Crystal & Space group & System & Functional & Remark & Result & experiment \\
\hline
SnPbSTe & R3m & - & LDA & - & mean atomic volume 36 Å3/atom & - \\
CoPtSi$_2$ & Pmc2$_1$ & under +2.25% shear between [100] and [010] & PET-OMat-S (machine-learned potential) & - & E(ε) − E(0) 2.426 meV/atom; σ$_{shear}$ 2.580 GPa & - \\
Nb$_2$O$_5$ & Pbam & uniaxial [010] strain of +0.5% & CHGNet 0.3.0 (machine-learned potential) & doubtful: it relaxed to a cell whose proportions differ from the given one's by over 8% & mean atomic volume 19 Å3/atom & unstrained Nb2O5 (C2/c): volume 11.91 Å³/atom (diffraction) \\
Al$_2$Ga$_2$N$_3$As & P3m1 & - & LDA & - & near-Fermi-level density of states (DOS, window half-width ≈ 0.2 eV) 0.144 states/eV per atom & - \\
Li3V3S5Se & Cm & - & PBEsol & - & formation energy from the elements -1.1 eV/atom & - \\
fcc Al & - & - & r²SCAN & - & mean atomic volume 16 Å3/atom & volume 16.41 Å³/atom (diffraction) \\
MgTe & Fm-3m & - & PBEsol & - & low-frequency dielectric constant 23 & MgTe (β, wurtzite, P63mc): static permittivity 6.1 \\
PdNi$_7$Ge$_4$Si$_4$ & Pm & +0.75% isotropic strain within the (001) plane & r²SCAN & - & computed energy band gap 0.0 eV & - \\
Sr2HfO4 & I4/mmm & on the lattice of Sr2TiO4 & optB88-vdW & without LO-TO splitting & ω$_{max}$(Γ) 749 cm⁻¹ & - \\
InBi & P4/nmm & +1.5% isotropic strain within the (001) plane & r2SCAN+D3(BJ) & - & near-Fermi-level density of states (DOS, window half-width ≈ 0.2 eV) 0.303 states/eV per atom & - \\
RuCo$_2$Pt$_3$Ni$_2$ & P4mm & - & PBE & - & magnetic moment 0.5 μ_B/atom & - \\
Cu$_2$Mn$_2$AsSb & P4mm & - & PBEsol & not the ground state & magnetic moment 1.2 μ_B/atom & - \\
Pb$_3$Ge$_5$ & P3m1 & at the lattice parameters of Sn$_3$Ge$_5$ & PBEsol & - & near-Fermi-level density of states (DOS, window half-width ≈ 0.2 eV) 0.265 states/eV per atom & - \\
Mg$_3$Cd$_2$ZnSe$_6$ & P1 & P1 site ordering, fraction of unlike pairs = 60% & PBEsol & - & calculated density 4.429 g/cm^3; mean nearest-neighbor separation 2.532 Å; cell length a 8.027 Å; unit-cell parameter b 8.422 Å; lattice parameter c 10.82 Å & - \\
SiC & P3m1 & - & PBE+D3(BJ) & - & computed energy band gap 1.7 eV & SiC (4H, P63mc): band gap 3.23 eV (indirect) \\
MgBeO$_2$ & P3m1 & uniaxial ε_[1$\bar{1}$00] = +1.5%, ε$_⊥$ = 0 & PBEsol & without LO-TO splitting & ω$_{max}$(Γ) 834 cm⁻¹ & - \\
Hf$_3$VO$_8$ & Amm2 & - & PET-OMat-S (machine-learned potential) & without LO-TO splitting & ω$_{max}$(Γ) 706 cm⁻¹ & - \\
rhombohedral Sb & R-3m & - & PBE & - & bulk modulus B 34 GPa & bulk modulus 38.3 GPa (measurement temperature between 1 and 300 K) \\
LaScB2O6 & R-3 & -0.75% uniaxial strain along [11-20] & r²SCAN & - & mean transverse normal strain 0.299 % & - \\
YScInN$_3$ & Imm2 & - & PBE & doubtful & direction-averaged hole mass m$_h$ (harmonic mean) 0.617 m0 & - \\
Pt3SSe3Te2 & P3m1 & +1% biaxial strain in the (0001) plane & PBE & doubtful & near-Fermi-level density of states (DOS, window half-width ≈ 0.2 eV) 0.292 states/eV per atom & - \\
Ca$_2$LuTaO$_6$ & P4/mmm & - & SevenNet-0 (machine-learned potential) & - & lowest q = 0 optical phonon frequency ν$_{opt}$ (minus sign if imaginary) -192.3 cm⁻¹ & - \\
Cu$_2$PdSn & P2$_1$/m & +1% isotropic strain within the (001) plane & PET-OMAD-S (machine-learned potential) & - & mean atomic volume 15 Å3/atom & - \\
Bi$_2$AlSbTe$_6$ & - & sheet & PBE & doubtful & electron affinity χ 4.1 eV & - \\
CdSn$_3$Cu$_2$O$_6$ & P4mm & - & rev-vdW-DF2 & - & near-Fermi-level density of states (DOS, window half-width ≈ 0.4 eV) 0.253 states/eV per atom; spin polarization P close to the Fermi level -2.39 % & - \\
Al$_3$AsSb$_2$ & P3m1 & uniaxial [11$\bar{2}$0] strain of -1.5% & PET-OMat-S (machine-learned potential) & - & E(ε) − E(0) 1.674 meV/atom; tension-positive uniaxial stress -1.266 GPa & - \\
Re$_3$MoO$_{12}$ & P4/mmm & - & r²SCAN & - & calculated density 6.551 g/cm^3; mean nearest-neighbor separation 1.876 Å; cell length a 7.545 Å; lattice parameter c 3.769 Å; mean Re-site bond distance (CN = 6) 1.881 Å & - \\
CaMgFe4O8 & Pmn21 & - & PBE+U & - & mean atomic volume 12 Å3/atom & - \\
Ba$_2$SnO$_4$ & I4/mmm & at the lattice parameters of Ba$_2$PbO$_4$ & PBE & - & mean nearest-neighbor separation 2.286 Å; mean Sn-site bond distance (CN = 6) 2.149 Å & - \\
LiNa$_2$CuTe$_2$ & P$\bar{6}$m2 & - & AM05 & - & mean atomic volume 24 Å3/atom & - \\
Heusler MnRh$_2$Sn & Fm$\bar{3}$m & - & PBE & - & near-Fermi-level density of states (DOS, window half-width ≈ 0.2 eV) 0.482 states/eV per atom; average Fermi velocity 4.235 10⁵ m/s; spin polarization P close to the Fermi level 13.06 %; largest atomic spin magnetic moment 3.802 μ_B; direction-averaged ω$_p$ 4.464 eV; (ρλ)_avg over directions 13.82 10⁻¹⁶ Ω m² & - \\
SnWO$_5$ & Pm & - & SevenNet-0 (machine-learned potential) & - & shear modulus (VRH average) 52.52 GPa; E$_{VRH}$ 135.1 GPa & - \\